{"compound": "RbGaH4", "space_group": "No. 216", "system": "+0.5% equibiaxial strain in (111)", "method": "r2SCAN", "volume [Å³ per atom]": 18.0}
{"compound": "Cu2Ge2STe3", "space_group": "No. 160", "method": "MACE-MPA-0 (machine-learned potential)", "volume [Å³ per atom]": 22.0}
{"compound": "MgCdSn2O6", "space_group": "No. 6", "method": "r2SCAN", "volume [Å³ per atom]": 14.1}
{"compound": "BaSbO3", "space_group": "No. 148", "system": "-2.25% equibiaxial strain in (11-20)", "method": "SevenNet-0 (machine-learned potential)", "volume [Å³ per atom]": 15.4}
{"compound": "bronze-phase TiO2", "system": "uniaxial [010] strain of +0.5%", "method": "TM", "volume [Å³ per atom]": 12.1, "experiment": "unstrained TiO2 (P42/mnm): volume 10.41 Å³/atom (diffraction)"}
{"compound": "Gd2N", "space_group": "No. 166", "method": "r2SCAN", "volume [Å³ per atom]": 22.1}
{"compound": "BaGeTeO6", "space_group": "No. 188", "method": "r2SCAN", "volume [Å³ per atom]": 14.7}
{"compound": "Sc6O", "space_group": "No. 162", "system": "at 1 GPa", "method": "PBEsol", "volume [Å³ per atom]": 19.9}
{"compound": "chalcopyrite MgSiAs2", "system": "-0.8% equibiaxial strain in (100)", "method": "PET-OMAD-S+D3(BJ) (machine-learned potential)", "volume [Å³ per atom]": 22.4}
{"compound": "Ca4As2BrI", "space_group": "No. 166", "method": "mBEEF", "volume [Å³ per atom]": 30.6}
{"compound": "Ba4O3", "space_group": "No. 215", "method": "PET-OMat-S+D3(BJ) (machine-learned potential)", "volume [Å³ per atom]": 31.9}
{"compound": "SrCaO2", "space_group": "P4/mmm", "method": "r²SCAN+D4", "volume [Å³ per atom]": 15.5}